DFT results

SrGe₂ (space group P3̄m1) was studied in PET-OMAD-S (machine-learned potential) (remark: without LO-TO splitting), where its maximum zone-center phonon frequency (no LO-TO splitting) equals 222 1/cm.
Within MACE-MPA-0 (machine-learned potential), In₂GeSiO₇ (space group Cm) (remark: without LO-TO splitting) is found to have a maximum zone-center phonon frequency (no LO-TO splitting) of 1009 1/cm.
LaNbC₂ (space group P4/mmm) was studied in PBEsol (remark: without LO-TO splitting), where its maximum zone-center phonon frequency (no LO-TO splitting) equals 577 1/cm.
Within PET-OMat-S (machine-learned potential), Hg₄Zn₄S₇Se (space group P3m1) (-3% uniaxial strain along [0001]) (remark: without LO-TO splitting) is found to have a maximum zone-center phonon frequency (no LO-TO splitting) of 323 1/cm.
Mg₆S₅Te (space group P3m1) was studied in PET-OMat-S (machine-learned potential) (remark: without LO-TO splitting), where its maximum zone-center phonon frequency (no LO-TO splitting) equals 384 1/cm.
Within AM05, LaAu2 (space group P6/mmm) (remark: without LO-TO splitting) is found to have a maximum zone-center phonon frequency (no LO-TO splitting) of 133 1/cm.
Within PET-OMAD-S (machine-learned potential), ZrSi₄Ge₅ (space group I4̄m2) (remark: without LO-TO splitting) is found to have a maximum zone-center phonon frequency (no LO-TO splitting) of 392 1/cm.
InGa3Te2Se2 (space group P3m1) (-1.6% biaxial strain in the (0001) plane) was studied in PBE+D3(BJ) (remark: without LO-TO splitting), where its maximum zone-center phonon frequency (no LO-TO splitting) equals 294 1/cm.
Within PET-MAD-S 1.6 (machine-learned potential), In₂CS (space group R3m) (remark: without LO-TO splitting) is found to have a maximum zone-center phonon frequency (no LO-TO splitting) of 546 1/cm.
CaZrO₃ (space group R3̄) was studied in MACE-MPA-0+D3(BJ) (machine-learned potential) (remark: without LO-TO splitting), where its maximum zone-center phonon frequency (no LO-TO splitting) equals 627 1/cm.
HgSiN2 (space group P-6m2) was studied in LDA (remark: without LO-TO splitting), where its maximum zone-center phonon frequency (no LO-TO splitting) equals 649 1/cm.
Within PBEsol, ordered Ge₀.₁₂₅Si₀.₈₇₅ (space group Cm) (at 2 GPa) (remark: without LO-TO splitting) is found to have a maximum zone-center phonon frequency (no LO-TO splitting) of 512 1/cm.
TiO₂ (space group P4₂/nmc) (on the lattice of HfO2) was studied in PBEsol (remark: without LO-TO splitting), where its maximum zone-center phonon frequency (no LO-TO splitting) equals 577 1/cm. In the lab, unstrained TiO2 (rutile, P42/mnm) shows a highest zone-centre phonon of 826 cm⁻¹ (Raman-active B2g mode).
Within PET-OMat-S+D3(BJ) (machine-learned potential), InTe (space group R3m) (remark: without LO-TO splitting) is found to have a maximum zone-center phonon frequency (no LO-TO splitting) of 201 1/cm.
B2 MgSc (space group Pm-3m) was studied in r2SCAN+rVV10 (remark: without LO-TO splitting), where its maximum zone-center phonon frequency (no LO-TO splitting) equals 272 1/cm.
WSSe (space group R3m) was studied in PBE+D3(BJ) (remark: without LO-TO splitting), where its maximum zone-center phonon frequency (no LO-TO splitting) equals 414 1/cm. Measurements on WSSe (Janus 2H-type monolayer, P3m1) find a highest zone-centre phonon of 420 cm⁻¹ (monolayer, 298 K, Raman).